Calculations on scheelite lanthanum orthoniobate with PBE yield a calculated Eg of 4.1 eV. In the lab, LaNbO4 (C2/c) shows an optical gap of 4.35 eV (from a fit that allows for excitons, at an unstated temperature, by diffuse reflectance, on a powder).
Calculations on the (001) surface of SrSnP (P4/nmm) (8.9 Å film) with r2SCAN yield a calculated Eg of 0.0 eV. Measurements on bulk SrSnP (P4/nmm) find a band gap of 0 eV (a metal, no gap).
With PBE, we obtain for the (010) surface of VPtNi (Imm2) (7.3 Å film) a calculated Eg of 0.0 eV.
With HSE06@PBE, we obtain for the (010) surface of monoclinic ZrO2 (P21/c) (5.2 Å film) a calculated Eg of 3.7 eV. When bulk ZrO2 (P21/c) is measured, the band gap is 5.5 eV.
With PBE, we obtain for the (010) facet of CrVP₂ (#44) (7.9 Å thick) (remark: doubtful) a calculated Eg of 0.0 eV.
With SCAN, we obtain for the (010) facet of ordered Sn₀.₅Ge₀.₅O₂ (#65) (13.3 Å thick) a calculated Eg of 1.1 eV.
With LDA, we obtain for the (11-20) facet of CdZn₂Te₃ (#156) (6.5 Å thick) a calculated Eg of 1.4 eV.
Calculations on a nanosheet of tin(IV) oxide (SnO₂) (#164) (1-layer-thick film) with HSE06@PBE yield a calculated Eg of 4.2 eV. In the lab, bulk SnO2 (tetragonal, P42/mnm) shows a band gap of 3.6 eV.
With HSE06@PBE, we obtain for a sheet of WSeS (C2/m) (2 layers) a calculated Eg of 1.9 eV. Experimentally, WSeS (P3m1) has an optical gap of 1.84 eV (film, 1 layer, photoluminescence band centre).
Calculations on rhombohedral zinc thioindate with r2SCAN+D3(BJ) yield a calculated Eg of 0.6 eV. Experiment gives ZnIn2S4 (R3m) a band gap of 2.86 eV (300 K, direct, allowed, optical).
With PBE0@PBE, we obtain for ordered Sb₂Se₂.₅S₀.₅ (#31) a calculated Eg of 1.9 eV.
Calculations on the (001) facet of rutile germanium(IV) oxide (5.8 Å thick) with HSE06@PBE yield a calculated Eg of 4.0 eV. Experimentally, bulk GeO2 (rutile, P42/mnm) has a band gap of 4.68 eV.
With LDA, we obtain for Ta₃Ga (#223) a calculated Eg of 0.0 eV.
Calculations on ordered Sn₀.₅Si₀.₅O₂ (#31) with PBEsol yield a calculated Eg of 1.6 eV.
Calculations on AlIn₂GaAsP₃ (#8) with MS2 yield a calculated Eg of 1.4 eV.
Calculations on Ga₂AlP₃ (#119) with HSE06@PBE yield a calculated Eg of 2.3 eV.
With PBE+D3(BJ), we obtain for the (11-20) facet of AlBiO₃ (#148) (5.0 Å thick) a calculated Eg of 2.7 eV.
With HSE06@PBE, we obtain for AsPTe₃ (#12) a calculated Eg of 0.6 eV.
Calculations on Sc6Ga2AlInN10 (Amm2) with PBEsol yield a calculated Eg of 0.2 eV.
With HSE06, we obtain for PbSnSe2 (Pmm2) a calculated Eg of 0.0 eV.
Calculations on InAlO₃ (#8) with revPBE yield a calculated Eg of 1.8 eV.
With PBEsol+D3, we obtain for ordered Mg₀.₇₅Zn₀.₂₅O (#65) a calculated Eg of 3.3 eV.
With LDA, we obtain for CdHg3Te4 (P-43m) a calculated Eg of 0.0 eV.
With HSE06@PBE, we obtain for the (100) surface of HfGeO4 (Cmmm) (13.1 Å film) a calculated Eg of 2.7 eV.